| crystal | space group | system | functional | remark | ω$_{max}$(Γ) [cm-1] | expt. |
|---|---|---|---|---|---|---|
| BaSrCrTaO6 | F-43m | - | r²SCAN | not the ground state; without LO-TO splitting | 827 | - |
| Li$_2$O | Fm-3m, #225 | +1.5% uniaxial strain along [001] | r²SCAN | without LO-TO splitting | 547 | unstrained Li2O (antifluorite, Fm-3m): highest zone-centre phonon 520 cm⁻¹ (powder, Raman spectroscopy) |
| CSi$_2$Sn | Fmm2, #42 | +3% biaxial strain in the (010) plane | PET-OMAD-S (machine-learned potential) | without LO-TO splitting | 655 | - |
| delafossite CuLaO$_2$ | R-3m, #166 | +3% uniaxial strain along [11-20] | HSE | without LO-TO splitting | 641 | unstrained CuLaO2 (3-layer polytype, R-3m): highest zone-centre phonon 652 cm⁻¹ (powder, Raman) |
| NaCl-type SZr | - | - | PET-OMat-S (machine-learned potential) | without LO-TO splitting | 208 | - |
| AlGaP$_2$ | R3m, #160 | +0.75% biaxial strain in the (0001) plane | GGA-PBEsol | without LO-TO splitting | 433 | - |
| BeTe | P42/mnm | - | r²SCAN | without LO-TO splitting | 505 | BeTe (F-43m): highest zone-centre phonon 461 cm⁻¹ (film, Raman scattering) |
| In5PAs4 | I-4m2 | - | LDA | without LO-TO splitting | 309 | - |
| Al$_9$Mo$_2$Nb | Fmmm, #69 | - | PET-OMAD-S (machine-learned potential) | without LO-TO splitting | 392 | - |
| MgSe2 | R-3m | +3.6% biaxial strain in the (0001) plane | AM05 | without LO-TO splitting | 272 | - |
| RbNiAsF6 | P3 | - | r²SCAN | without LO-TO splitting | 508 | - |
| Ag$_4$CaP$_2$ | Cmmm, #65 | at 2.5 GPa | GGA-PBEsol | without LO-TO splitting | 423 | - |
| CsLaTl2I6 | R3 | - | HSE | without LO-TO splitting | 125 | - |
| MgTa$_3$ | P4/mmm, #123 | - | PET-OMAD-S (machine-learned potential) | without LO-TO splitting | 275 | - |
| Hg$_2$SiTe$_4$ | I-42m, #121 | - | PET-MAD-S 1.6 (machine-learned potential) | without LO-TO splitting | 344 | - |
| B$_2$NP | P-4m2, #115 | +2.4% biaxial strain in the (110) plane | r²SCAN | without LO-TO splitting | 953 | - |
| Al$_4$InN$_5$ | R-3m, #166 | +1.6% biaxial strain in the (0001) plane | r²SCAN | without LO-TO splitting | 792 | - |
| Li$_3$PTe$_4$ | P-43m, #215 | - | PET-OMAD-S (machine-learned potential) | without LO-TO splitting | 377 | - |
| GeSiC | P-3m1 | - | GGA-PBEsol | without LO-TO splitting | 910 | - |
| AsLi$_2$O$_4$Tl | I-42m, #121 | - | r²SCAN | without LO-TO splitting | 783 | - |
| NbV | Fd-3m, #227 | - | LDA | without LO-TO splitting | 245 | - |
| 3R-WS2 | R3m | -0.5% uniaxial strain along [11-20] | rev-vdW-DF2 | without LO-TO splitting | 426 | unstrained WS2 (P63/mmc): highest zone-centre phonon 438.3 cm⁻¹ (powder, 300 K, infrared reflectance) |
| As$_2$BrClPb$_4$ | P2/m, #10 | - | GGA-PBEsol | without LO-TO splitting | 164 | - |
| MgIn2SiO6 | R3 | - | r²SCAN | without LO-TO splitting | 714 | - |
| Mg3PCl3 | Pm | - | PET-OMat-S (machine-learned potential) | without LO-TO splitting | 420 | - |
| CaHMgSb | P4/nmm, #129 | - | HSE | without LO-TO splitting | 801 | - |
| AlPd$_2$Y$_3$ | P4/mmm, #123 | - | GGA-PBEsol | without LO-TO splitting | 243 | - |
| HfSeTe | P3m1, #156 | +3.6% uniaxial strain along [11-20] | r2SCAN+D3(BJ) | without LO-TO splitting | 207 | - |
| ClCs$_2$F$_3$Pd | Amm2, #38 | - | r²SCAN | without LO-TO splitting | 500 | - |
| Rb2GeCl2Br4 | C2/m | - | PET-MAD-S 1.6+D3(BJ) (machine-learned potential) | doubtful; without LO-TO splitting | 286 | - |
| Al$_3$AsSb$_2$ | I-4m2, #119 | - | PET-OMat-S+D3(BJ) (machine-learned potential) | without LO-TO splitting | 358 | - |
| TaNbSi3As | Cm | - | r²SCAN | without LO-TO splitting | 389 | - |